Computed values

Compound & Space group & System & Method & Remark & Result & experimental value \\
\hline
K2Ge2Se5 & C2/c & - & LDA & - & formation energy per atom -0.65 eV/atom & - \\
Cs$_{3}$LiCrO$_{4}$ & C2/c & - & PBE+U & - & cell parameter a 11.18 angstrom; unit cell dimension b 10.74 angstrom; unit cell dimension c 6.457 angstrom; conventional unit-cell parameter β 106.0 ° & - \\
ordered Sn$_{0.5}$Si$_{0.5}$O$_{2}$ & Cmmm & on the lattice of SnGeO4 & PBEsol & - & Debye temperature (elastic) 653.5 K & - \\
Ta$_{5}$N$_{6}$ & P6$_{3}$/mcm & - & PBE & - & theoretical band gap 0.00 eV & - \\
ordered Mg$_{0.4}$Zn$_{0.6}$O & Cm & -2.4% biaxial strain in the (001) plane & PBEsol & - & energy relative to the unstrained structure 6.424 meV/atom; mean in-plane stress (negative in compression) -3.527 GPa & - \\
Mo$_{2}$Ru$_{2}$CN$_{3}$ & P3m1 & - & PBE & - & cell volume per atom 10.5 Å³/atom & - \\
SiCO4 & C2 & at 5 GPa & PBE & - & cell volume per atom 11.6 Å³/atom & - \\
Co$_{2}$MoVP$_{4}$ & P$\bar{6}$m2 & - & PBE & - & theoretical band gap 0.00 eV & - \\
manganese aluminum & Pm$\bar{3}$m & - & PBEsol & doubtful: the cell is unstable against strain in DFT & elastic stiffness coefficient c$_{11}$ 151.1 GPa; elastic stiffness coefficient c$_{12}$ 174.7 GPa; elastic stiffness coefficient c$_{44}$ 109.7 GPa & - \\
BaAl$_{2}$HfO$_{6}$ & R32 & at 4 GPa & HSE06@PBE & - & theoretical band gap 5.04 eV & - \\
silicon & C2/m & - & GFN1-xTB (tight binding) & without LO-TO splitting & highest-frequency Γ mode without LO–TO splitting 464 1/cm & Si (diamond, Fd-3m): highest zone-centre phonon = 520.2 cm⁻¹ (single crystal, 298 K, Raman scattering) \\
1T-HfS2 & P-3m1 & - & rev-vdW-DF2 & doubtful: it includes the strain energy of another functional's geometry & formation energy per atom -1.73 eV/atom & - \\
Ni$_{3}$Cu$_{3}$Sn$_{2}$ & Pmm2 & +3% shear strain between [010] and [001] & PBE & - & mean nearest-neighbour (NN) spacing 2.599 angstrom; shortest Cu–X distance (X in the first shell) 2.518 angstrom; maximum first-shell bond length around copper 2.953 angstrom & - \\
indium monotelluride & C2/m & - & PBE0 & doubtful: the step to a band edge, which was taken from another method's bands, may not hold here & theoretical band gap 1.06 eV & InTe (tetragonal TlSe-type, I4/mcm): band gap = 0.4 eV (77 K, scanning tunnelling spectroscopy) \\
CrTi6C4Ge & P-6m2 & - & PET-OMat-S (machine-learned potential) & - & cell volume per atom 12.2 Å³/atom & - \\
GeSi$_{2}$N$_{4}$ & P2$_{1}$/m & - & HSE06 & - & theoretical band gap 4.92 eV & - \\
Ba2ScTaO6 & Pmm2 & - & PBE & doubtful & direction-averaged hole mass m$_{h}$ (harmonic mean) 1.702 m_0 & - \\
Ge$_{5}$Sn$_{7}$ & P3m1 & - & GFN1-xTB (tight binding) & - & polycrystalline shear modulus in the Voigt-Reuss-Hill approximation 13.09 GPa; Young's modulus E in the Hill approximation 36.47 GPa; elastic stiffness coefficient c$_{11}$ 66.52 GPa; elastic stiffness coefficient c$_{12}$ 51.31 GPa; elastic stiffness coefficient c$_{13}$ 44.58 GPa; elastic stiffness coefficient c$_{33}$ 104.5 GPa & - \\
Y$_{2}$Hf$_{2}$O$_{5}$Se$_{2}$ & I4/mmm & at 4 GPa & PET-OMat-S+D3(BJ) (machine-learned potential) & - & cell volume per atom 16.5 Å³/atom & - \\
ordered Ba$_{0.5}$Sr$_{0.5}$Zr$_{0.5}$Ti$_{0.5}$O$_{3}$ & Pmm2 & - & MACE-MPA-0 (machine-learned potential) & - & cell volume per atom 14.1 Å³/atom & - \\
Sn$_{3}$MoSe$_{4}$Te$_{4}$ & P3m1 & - & LDA & - & electronic DOS in a window of about ±0.4 eV centered on the Fermi energy 0.516 states/eV per atom & - \\
Ni3In2Sb2 & Cm & +1.5% biaxial strain in the (010) plane & PBE & - & theoretical band gap 0.00 eV & - \\
CaBeO4 & P21/c & - & MACE-MPA-0+D3(BJ) (machine-learned potential) & - & cell volume per atom 9.6 Å³/atom & - \\
ordered CdSe$_{0.5}$Te$_{0.5}$ & R$\bar{3}$m & - & PBE & - & electronic DOS in a window of about ±0.2 eV centered on the Fermi energy 0.282 states/eV per atom; Fermi velocity averaged over the Fermi surface 4.708 10⁵ m/s & - \\